Computed values

Calculations on CoNi7 (Cmmm) with PBEsol+DMFT yield a largest lasting magnetic moment of any d shell in the paramagnetic regime of 1.424 μB, a largest instantaneous d-shell moment m_inst of 1.805 μB and a quasi-particle mass in units of the bare band mass of 2.669.
With DFT (PBEsol), we obtain for BaAu2In (R-3m) a ρλ perpendicular to the c-axis of 11.69 10⁻¹⁶ Ω m², a Poisson's ratio (Voigt–Reuss–Hill average) of 0.333, an isotropic aggregate VP of 2.811 km/s, a transverse sound velocity vt of the polycrystalline aggregate of 1.407 km/s and an elastic Debye temperature θD of 157.1 K.
With SevenNet-l3i5 (machine-learned potential), we obtain for Cs2SnTeO6 (R3) a lowest zone-center optical phonon frequency (negative if imaginary) of 77.14 1/cm.
Calculations on PtNi2Si4 (R-3m) (pressurized to 9 GPa) with HSE06 hybrid DFT yield a calculated electronic band gap of 0.00 eV.
Calculations on indium orthoniobate (Cmcm) with PET-OMAD-S (machine-learned potential) yield a G_Hill of 34.39 GPa, a Young's modulus E in the Hill approximation of 88.49 GPa, a Poisson's ratio (Voigt–Reuss–Hill average) of 0.287, an isotropic aggregate VP of 4.750 km/s, a transverse sound velocity vt of the polycrystalline aggregate of 2.598 km/s and an elastic Debye temperature θD of 351.6 K.
Calculations on Pt2B (Pnnm) with r2SCAN meta-GGA yield an a of 4.255 angstrom, a b lattice parameter of 5.629 angstrom, a length of lattice vector c of 3.279 angstrom, a mass per unit volume of 16.96 g/cc and a nearest-neighbor distance averaged over all atoms of 2.155 angstrom.
Calculations on Hf2TiRu3Fe3Si3 (Imm2) with optB86b-vdW (remark: doubtful: the gap is so narrow that the bands may be inverted) yield an average electron effective mass of 0.94 mₑ.
With DFT (PBEsol), we obtain for zinc-blende carborundum (+1% (111) biaxial strain) a lowest zone-center optical phonon frequency (negative if imaginary) of 768.7 1/cm.
With HSE06 hybrid DFT, we obtain for BaCd2Sb (P4mm) an electronic DOS in a window of about ±0.2 eV centered on the Fermi energy of 0.433 states/eV per atom, a Fermi-surface average of vF of 5.068 10⁵ m/s, a C11 of 63.51 GPa, a C12 of 14.29 GPa, a C13 of 18.85 GPa and a C33 of 42.45 GPa.
With r2SCAN meta-GGA, we obtain for lonsdaleite (carbon) an a of 2.505 angstrom, a length of lattice vector c of 4.172 angstrom, a mass per unit volume of 3.518 g/cc, a nearest-neighbor distance averaged over all atoms of 1.538 angstrom and an average nearest-neighbor distance around C (CN = 4) of 1.544 angstrom. Measurements on C (P63/mmc) find a = 2.49, c = 4.144 Å (diffraction). Measurements on C (phase not stated) find a density of 3.5 g/cm³ (293 K, higher of two allotrope values).
With r2SCAN+D3(BJ), we obtain for Hf2SnSe6 (P-3m1) (+0.5% (0001) biaxial strain) (remark: without LO-TO splitting) a top zone-centre optical mode of 263 1/cm.
With r2SCAN0, we obtain for Na3Ag3Sb2 (R-3m) (+1% uniaxial strain parallel to [0001]) a calculated Eg (direct) of 1.925 eV, a strain energy per atom of 0.331 meV per atom and an axial stress under uniaxial loading (tensile positive) of 0.402 GPa.
Calculations on Mg4HgO5 (I4/m) with DFT (PBEsol) yield an average electron effective mass of 0.28 mₑ.
With r2SCAN meta-GGA, we obtain for Zr3Sc3Ru2Pd4 (I4/mmm) a ΔHf of -0.78 eV per atom.
With HSE03+SOC, we obtain for Ba2IrCu (R3m) (pressurized to 1 GPa) an electronic DOS in a window of about ±0.2 eV centered on the Fermi energy of 0.402 states/eV per atom and a Fermi-surface average of vF of 2.529 10⁵ m/s.
Calculations on aluminium diboride (P6/mmm) (-1% uniaxial strain parallel to [0001]) with DFT (PBEsol) yield a volume per atom of 8.4 Å3/atom.
With BEEF-vdW, we obtain for CeCuOSe (P4/nmm) a volume per atom of 18.1 Å3/atom.
With DFT-LDA, we obtain for Ti2ZnSn (P4/mmm) a ΔHf of -0.24 eV per atom.
Calculations on HgZnTe2 (P-4m2) (+1.5% (001) biaxial strain) with r2SCAN meta-GGA yield a calculated electronic band gap of 0.47 eV.
With PBE0, we obtain for Mg2SeTe (P3m1) (shear strain of +6.75% between the [0001] and [1-100] directions) a calculated Eg (direct) of 3.250 eV.
Calculations on BaTeSe2 (P4mm) with WC yield a C44 of 11.25 GPa, a Poisson's ratio (Voigt–Reuss–Hill average) of 0.284, an isotropic aggregate VP of 3.516 km/s, a transverse sound velocity vt of the polycrystalline aggregate of 1.931 km/s and an elastic Debye temperature θD of 204.4 K.
Calculations on dicalcium stannate (Pbam) (pressurized to 12 GPa) with BLYP yield a volume per atom of 12.7 Å3/atom. Experimentally, Ca2SnO4 (Pbam) at ambient pressure has a volume of 13.02 Å³/atom (diffraction).
With HSE06 hybrid DFT, we obtain for dilithium oxide (Fm-3m) (+3% uniaxial strain parallel to [001]) (remark: without LO-TO splitting) a top zone-centre optical mode of 543 1/cm. Experiment gives unstrained Li2O (antifluorite, Fm-3m) a highest zone-centre phonon of 520 cm⁻¹ (powder, Raman spectroscopy).
With r2SCAN meta-GGA, we obtain for YAgSeS (P3m1) (-0.5% (0001) biaxial strain) (remark: without LO-TO splitting) a top zone-centre optical mode of 328 1/cm.
With CHGNet 0.3.0 (machine-learned potential), we obtain for La2Sc3P4As (Imm2) (+0.8% biaxial strain in the (010) plane) (remark: without LO-TO splitting) a top zone-centre optical mode of 247 1/cm.
With DFT (PBEsol), we obtain for MgBeSn2P2As2 (P1) an isotropic aggregate VP of 4.966 km/s, a transverse sound velocity vt of the polycrystalline aggregate of 2.735 km/s and an elastic Debye temperature θD of 318.0 K.
Calculations on CsBaF3 (R3c) with MVS yield a calculated Eg (direct) of 6.992 eV.
Calculations on MgZnSSe (R3m) (-1.5% (10-10) biaxial strain) with r2SCAN meta-GGA yield an a of 4.028 angstrom, a length of lattice vector c of 38.78 angstrom, a mass per unit volume of 3.723 g/cc, a nearest-neighbor distance averaged over all atoms of 2.401 angstrom, a shortest bond length from Se to its first coordination sphere of 2.429 angstrom and a largest Se–ligand distance in the first coordination shell of 2.554 angstrom.
Calculations on ZnGaAlSeTe3 (P1) (on the lattice of ZnInAlSeTe3) with DFT (PBEsol) yield a lowest zone-center optical phonon frequency (negative if imaginary) of 60.90 1/cm.
With r2SCAN meta-GGA, we obtain for trirutile zinc tantalate (+3% uniaxial strain parallel to [001]) a volume per atom of 11.6 Å3/atom. Experiment gives unstrained ZnTa2O6 (Pbcn) a volume of 11.32 Å³/atom (diffraction).
With AM05, we obtain for SrCaPt2Ga2 (P-3m1) a calculated electronic band gap of 0.00 eV.
Calculations on Ag2InAlTe2Se2 (P1) with DFT (PBEsol) (remark: without LO-TO splitting) yield a top zone-centre optical mode of 334 1/cm.